Computed values

[DFT-HSE06] CsScZnF6 [P312]: calculated energy gap = 7.87 eV
[DFT-PBEsol] Cd3PbS2Te2 [#160] (remark: without LO-TO splitting): highest optical phonon frequency at Γ = 251 cm⁻¹
[SG4] Ta4Mo [#166]: bulk modulus K = 222 GPa
[DFT-HSE06] lithium cyanide [#62]: calculated energy gap = 7.41 eV
[DFT-PBEsol] Pb3Sn2ZnS6 [#12]: VRH shear modulus G = 19.26 GPa, E_VRH = 51.04 GPa, Poisson's ratio (Voigt–Reuss–Hill average) = 0.325, longitudinal wave velocity of the polycrystalline aggregate = 3.360 km s⁻¹, vt (polycrystal) = 1.710 km s⁻¹, elastic Debye temperature θD = 199.3 K
[DFT-r2SCAN] Ni6Pd2Sn3Sb [#25], +1% uniaxial strain along [001], other dimensions held: DOS near EF (about ±0.4 eV) = 0.625 states/eV per atom, elastic strain energy = 1.094 meV/atom, uniaxial stress (+ tensile, − compressive) = 2.114 GPa
[DFT-r2SCAN] TaRhCoZn [I-4m2]: heat of formation = -0.36 eV per atom
[DFT-HSE06] Cu2HgTiS4 [#121], +2.25% uniaxial strain along [100], other dimensions held: calculated energy gap = 1.26 eV
[PET-OMat-S (machine-learned potential)] B5P2Bi2Sb [#160]: volume = 16.6 Å³ per atom
[rev-vdW-DF2] ZrNb3Se8 [R-3m], +1.2% biaxial strain in the (0001) plane: calculated energy gap = 0.00 eV
[DFT-r2SCAN] Ti2AlN [#194]: lattice parameter along the a axis = 2.977 Å, unit-cell edge length c = 13.62 Å, D_calc = 4.344 g cm⁻³, average nearest-neighbor distance ⟨dNN⟩ = 2.263 Å [lab value: a = 2.989, c = 13.614 Å (211 MAX phase), density = 4.3 g/cm³]
[DFT-PBEsol] Lu2InGaC2O2 [P3m1]: heat of formation = -1.26 eV per atom
[DFT-r2SCAN] W3MoGe2Si6 [#6], +2% uniaxial strain along [010]: volume = 14.0 Å³ per atom
[SevenNet-l3i5+D3(BJ) (machine-learned potential)] ScLuO3 [#167]: volume = 13.1 Å³ per atom
[MGGAC] ScWNi [#74]: DOS near EF (about ±0.2 eV) = 0.866 states/eV per atom, spin polarisation in the vicinity of the Fermi level = 20.07 %, maximum atom-resolved spin moment = 0.468 Bohr magnetons
[DFT-HSE06] Rb2Na2Li2SbP [Pm]: calculated direct gap Eg,dir = 1.438 eV, median optical transition energy = 3.483 eV
[DFT-PBEsol] CdHgZn2S4 [Fmm2]: relative energy vs. I-4 ordering = 10.67 meV/atom
[SevenNet-l3i5 (machine-learned potential)] Tl3SbF6 [#146]: heat of formation = -2.07 eV per atom
[DFT-r2SCAN] Ti8C2N3 [#12], -0.75% biaxial strain in the (001) plane: longest N bond length in the first coordination shell = 2.105 Å, relative change in the (001) interplanar spacing = 0.454 %
[DFT-r2SCAN] Zr2MnIr2NiAl2 [P-4m2]: bulk modulus K = 197 GPa
[LAK] InB3NP3 [Pm]: DOS near EF (about ±0.2 eV) = 0.172 states/eV per atom
[vdW-DF2] NaAg2LaP2 [#164] (remark: doubtful): electron effective mass m* = 0.11 m0
[BEEF-vdW] Mg2GaSbN4 [#6]: relative energy vs. Pmn21 ordering = 63.84 meV/atom
[DFT-HSE06] Ba3GeO4 [#123]: volume = 19.5 Å³ per atom
[DFT-r2SCAN] Li8ZrSnO8 [#38] (remark: doubtful): mh* (harmonic average over directions) = 5.561 m0
[DFT (LDA)] GaBN2 [Aem2] (remark: doubtful): mh* (harmonic average over directions) = 1.195 m0
[DFT-r2SCAN] ZnTe [P6422], at 4 GPa: volume = 24.3 Å³ per atom [lab value: ZnTe (F-43m) at ambient pressure: volume = 28.08 Å³/atom (diffraction)]
[DFT-r2SCAN] Co2Ni3PtSn6 [#6]: average distance from the Sn site to its first coordination shell = 2.825 Å
[DFT-PBEsol] RuIrNi3Al5 [#99], +1% biaxial strain in the (001) plane: volume = 12.5 Å³ per atom
[DFT-HSE06] CsFeI3 [#194], spins ferromagnetic: maximum atom-resolved spin moment = 3.696 Bohr magnetons
[DFT-PBEsol] Sn4Pb2STe5 [#156], +1.5% uniaxial strain along [11-20]: volume = 30.7 Å³ per atom
[DFT-PBEsol] MgZrAg [#129]: bulk modulus K = 74 GPa